DFT results

WMoS2Te2 (Pm, no. 6), +0.8% uniaxial strain along [010] by PBE+D3(BJ) -> V/N 21.4 Å3/atom
SnO (Fm-3m, no. 225) by DFT (PBE) -> V/N 16.8 Å3/atom [experiment: SnO (P4/nmm): volume 17.48 Å³/atom (diffraction)]
MgCd4S4Se (R3m, no. 160) by DFT (PBEsol) -> V/N 25.1 Å3/atom
TiO2 (P42/nmc, no. 137) by optB88-vdW -> V/N 10.0 Å3/atom [experiment: TiO2 (P42/mnm): volume 10.40 Å³/atom (diffraction)]
trigonal Te by PBE+D3(BJ) -> V/N 31.9 Å3/atom [experiment: volume 33.99 Å³/atom (diffraction)]
LuCu6Al6 (Immm, no. 71) by DFT (PBE) -> V/N 14.5 Å3/atom
zinc-blende PbSe by rVV10 -> V/N 40.8 Å3/atom [experiment: PbSe (Fm-3m): volume 28.45 Å³/atom (120 K, diffraction)]
Mg2Cd3Hg3Te8 (P222, no. 16) by DFT (PBE) -> V/N 36.0 Å3/atom
MnFeNi6 (P4/mmm, no. 123), +3% uniaxial strain along [001] by SevenNet-0 (machine-learned potential) -> V/N 11.2 Å3/atom
MgGe2PbO5 (P3m1), at 0.5 GPa by rVV10 -> V/N 14.9 Å3/atom
ZnSnN2 (R3m, no. 160) by PET-MAD-S 1.6+D3(BJ) (machine-learned potential) -> V/N 13.4 Å3/atom
PtNiCu6 (P4/mmm, no. 123), +1.5% biaxial strain in the (001) plane by DFT (PBE) -> V/N 12.4 Å3/atom
Cs3Cu8Se6 (C2/m, no. 12), +1% biaxial strain in the (001) plane by PET-OMat-S (machine-learned potential) -> V/N 23.2 Å3/atom [experiment: unstrained Cs3Cu8Se6 (C2/m): volume 22.98 Å³/atom (diffraction)]
Ga2TeSe (P63mc, no. 186) by DFT-LDA -> V/N 26.2 Å3/atom
TiSeO4 (P2/m, no. 10), at 7.5 GPa by DFT (PBEsol) -> V/N 10.5 Å3/atom
SnO2 (P42/nmc, no. 137) by PBE+U -> V/N 11.9 Å3/atom [experiment: SnO2 (P42/mnm): volume 11.92 Å³/atom (diffraction)]
wurtzite CdTe (P63mc), +0.8% biaxial strain in the (0001) plane by SevenNet-l3i5+D3(BJ) (machine-learned potential) -> V/N 35.1 Å3/atom [experiment: unstrained CdTe (F-43m): volume 34.01 Å³/atom (diffraction)]
rhombohedral AgBiSe2 (R-3m, no. 166), +1.2% biaxial strain in the (11-20) plane by DFT (PBEsol) -> V/N 24.7 Å3/atom [experiment: unstrained AgBiSe2 (R-3m): volume 24.77 Å³/atom (diffraction)]
V2O3 (R-3m, no. 166), at 4 GPa by DFT (PBEsol) -> V/N 16.4 Å3/atom [experiment: V2O3 (R-3c) at ambient pressure: volume 9.88 Å³/atom (diffraction)]
CSi3 (P3m1, no. 156) by r2SCAN meta-GGA -> V/N 14.7 Å3/atom
InGa7S8 (P3m1, no. 156) by PBE+D3(BJ) -> V/N 22.2 Å3/atom
HfGeN2 (P4/mmm, no. 123) by optB88-vdW -> V/N 12.2 Å3/atom
LiInBr2I2 (P2/m), +1% biaxial strain in the (100) plane by PBE+D3(BJ) -> V/N 31.2 Å3/atom
In2PAs (I-42d, no. 122), +0.5% uniaxial strain along [001] by r²SCAN+D4 -> V/N 26.8 Å3/atom